Formula & Space group & Case & measured & Functional & Remark & Result \\
\hline
Fe3CoB2 & Fmm2 & - & - & DFT-LDA & - & a 4.088 Å; b lattice parameter 6.920 Å; unit-cell edge length c 7.001 Å; density ρ 8.320 g/cm^3; average nearest-neighbor distance ⟨d$_{NN}$⟩ 2.084 Å; minimum first-shell distance around B 2.044 Å \\
SnPtTe4 & P2/m & +1% uniaxial strain along [010] & - & PBE+D3(BJ) & - & a 5.345 Å; b lattice parameter 4.180 Å; unit-cell edge length c 7.257 Å; density ρ 8.439 g/cm^3; average nearest-neighbor distance ⟨d$_{NN}$⟩ 2.776 Å; minimum first-shell distance around Sn 2.963 Å \\
orthorhombic W$_2$O$_3$S$_3$ & #35 & +1% uniaxial deformation along [010] & - & PBE+D3(BJ) & doubtful & a 7.223 Å; unit-cell edge length c 5.338 Å; minimum first-shell distance around W 1.710 Å; mean lateral strain ε$_{lat}$ -1.241 % \\
orthorhombic HfTeO$_4$ & #65 & - & - & DFT (PBE) & - & a 7.031 Å; b lattice parameter 7.064 Å; unit-cell edge length c 3.307 Å; density ρ 7.483 g/cm^3; average nearest-neighbor distance ⟨d$_{NN}$⟩ 2.116 Å \\
orthorhombic SiGe & #51 & (010) plane strained biaxially by +1% & - & DFT (PBEsol) & - & a 3.966 Å; b lattice parameter 3.916 Å; unit-cell edge length c 5.609 Å; density ρ 3.840 g/cm^3; average nearest-neighbor distance ⟨d$_{NN}$⟩ 2.401 Å; minimum first-shell distance around Si 2.388 Å \\
rhombohedral BiSbTe$_3$ & #160 & +2.25% uniaxial deformation along [1$\bar{1}$00] & - & PBE+D3(BJ) & - & a 4.390 Å; unit-cell edge length c 29.68 Å; density ρ 7.278 g/cm^3; average nearest-neighbor distance ⟨d$_{NN}$⟩ 3.062 Å; minimum first-shell distance around Te 3.009 Å; maximum distance from Te to its first-shell neighbors 3.239 Å \\
LiTa2S4 & - & sheet & - & DFT (PBEsol) & - & a 3.317 Å; average nearest-neighbor distance ⟨d$_{NN}$⟩ 2.469 Å; vertical height h between the lowest and highest atoms 9.496 Å \\
rhombohedral Ga$_2$NP & #160 & -1.6% uniaxial deformation along [0001] & - & DFT (PBEsol) & - & a 3.523 Å; unit-cell edge length c 17.20 Å; density ρ 4.969 g/cm^3; average nearest-neighbor distance ⟨d$_{NN}$⟩ 2.056 Å; minimum first-shell distance around N 1.940 Å; maximum distance from N to its first-shell neighbors 2.101 Å \\
niobium & - & - & a = 3.3 Å (293 K, X-ray diffraction), density = 8.57 g/cm³ (at STP) & DFT (PBE) & - & a 3.305 Å; density ρ 8.547 g/cm^3; average nearest-neighbor distance ⟨d$_{NN}$⟩ 2.862 Å \\
TiMoSi4 & F222 & +2% uniaxial strain along [100] & - & DFT (PBEsol) & - & a 4.745 Å; b lattice parameter 8.170 Å; unit-cell edge length c 8.479 Å; density ρ 5.176 g/cm^3; average nearest-neighbor distance ⟨d$_{NN}$⟩ 2.506 Å; minimum first-shell distance around Ti 2.535 Å \\
rhombohedral copper chromium disulfide & #160 & - & a = 3.473, c = 18.616 Å (4 K, diffraction) & r2SCAN meta-GGA & - & a 3.512 Å; unit-cell edge length c 18.34 Å; density ρ 4.568 g/cm^3; average nearest-neighbor distance ⟨d$_{NN}$⟩ 2.281 Å; minimum first-shell distance around S 2.187 Å; maximum distance from S to its first-shell neighbors 2.495 Å \\
Zn2AsF & R3m & - & - & DFT (PBEsol) & - & a 4.158 Å; unit-cell edge length c 12.99 Å; density ρ 5.757 g/cm^3; average nearest-neighbor distance ⟨d$_{NN}$⟩ 2.224 Å; minimum first-shell distance around As 2.423 Å; maximum distance from As to its first-shell neighbors 2.428 Å \\
tetragonal TaBiBa$_2$O$_6$ & #123 & 12 GPa & - & DFT (PBE) & - & a 4.213 Å; unit-cell edge length c 8.439 Å; density ρ 8.430 g/cm^3; average nearest-neighbor distance ⟨d$_{NN}$⟩ 2.224 Å; minimum first-shell distance around Ba 2.976 Å; maximum distance from Ba to its first-shell neighbors 2.987 Å \\
trigonal Sn$_2$VS$_6$ & #164 & -1.5% uniaxial deformation along [0001] & - & rev-vdW-DF2 & - & a 3.573 Å; unit-cell edge length c 17.00 Å; density ρ 4.246 g/cm^3; average nearest-neighbor distance ⟨d$_{NN}$⟩ 2.519 Å; minimum first-shell distance around Sn 2.562 Å; maximum distance from Sn to its first-shell neighbors 2.563 Å \\
triclinic SnZrHf$_2$O$_8$ & #1 & - & - & DFT (PBEsol) & - & a 5.105 Å; b lattice parameter 5.125 Å; unit-cell edge length c 5.364 Å; density ρ 8.300 g/cm^3; average nearest-neighbor distance ⟨d$_{NN}$⟩ 2.041 Å; minimum first-shell distance around Zr 2.041 Å \\
orthorhombic GeSi$_2$O$_6$ & #21 & (001) plane strained biaxially by -1% & - & DFT-LDA & - & a 5.060 Å; b lattice parameter 8.895 Å; unit-cell edge length c 5.716 Å; density ρ 2.902 g/cm^3; average nearest-neighbor distance ⟨d$_{NN}$⟩ 1.619 Å; minimum first-shell distance around O 1.603 Å \\
In4GaAl3N8 & Cm & +0.5% biaxial strain in the (001) plane & - & DFT (PBE) & - & a 22.68 Å; b lattice parameter 3.364 Å; unit-cell edge length c 5.830 Å; density ρ 5.577 g/cm^3; average nearest-neighbor distance ⟨d$_{NN}$⟩ 1.989 Å; minimum first-shell distance around Ga 1.983 Å \\
hexagonal SnSiO$_4$ & #173 & 12 GPa & - & DFT (PBE) & - & a 4.890 Å; unit-cell edge length c 9.182 Å; density ρ 3.682 g/cm^3; average nearest-neighbor distance ⟨d$_{NN}$⟩ 1.651 Å; average Sn-site bond length (4 nearest neighbors) 1.917 Å \\
cubic barium & #229 & - & a = 5.02 Å (bcc), density = 3.6 g/cm³ (bcc) & DFT (PBEsol) & - & a 4.893 Å; density ρ 3.893 g/cm^3; average nearest-neighbor distance ⟨d$_{NN}$⟩ 4.237 Å; minimum distance from Ba to any other atom 4.237 Å \\
orthorhombic MoTiHf$_2$Si$_4$ & #47 & 12 GPa & - & r2SCAN meta-GGA & - & a 3.617 Å; b lattice parameter 4.371 Å; unit-cell edge length c 7.419 Å; density ρ 8.679 g/cm^3; average nearest-neighbor distance ⟨d$_{NN}$⟩ 2.559 Å; minimum first-shell distance around Mo 2.537 Å \\
orthorhombic Zn$_2$Mg$_2$S$_3$Se & #38 & (100) plane strained biaxially by -1% & - & DFT (PBE) & - & a 4.009 Å; b lattice parameter 7.910 Å; unit-cell edge length c 11.20 Å; density ρ 3.315 g/cm^3; average nearest-neighbor distance ⟨d$_{NN}$⟩ 2.402 Å; minimum first-shell distance around S 2.366 Å \\
Sr4RhSbO8 & C2/m & +0.75% uniaxial strain along [010] & - & DFT (PBEsol) & - & a 13.07 Å; b lattice parameter 4.032 Å; unit-cell edge length c 7.899 Å; density ρ 5.890 g/cm^3; average nearest-neighbor distance ⟨d$_{NN}$⟩ 2.120 Å; minimum first-shell distance around Sb 1.972 Å \\
Li8PbO6 & R-3 & at 2.5 GPa & Li8PbO6 (R-3) at ambient pressure: a = 5.543, c = 15.63 Å (diffraction) & r2SCAN meta-GGA & - & a 5.475 Å; unit-cell edge length c 15.49 Å; density ρ 4.445 g/cm^3; average nearest-neighbor distance ⟨d$_{NN}$⟩ 1.913 Å \\
trigonal Mn$_2$Sb$_2$Te$_5$ & #164 & spin-unpolarized & - & rev-vdW-DF2 & - & a 4.026 Å; unit-cell edge length c 16.29 Å; density ρ 7.199 g/cm^3; average nearest-neighbor distance ⟨d$_{NN}$⟩ 2.788 Å \\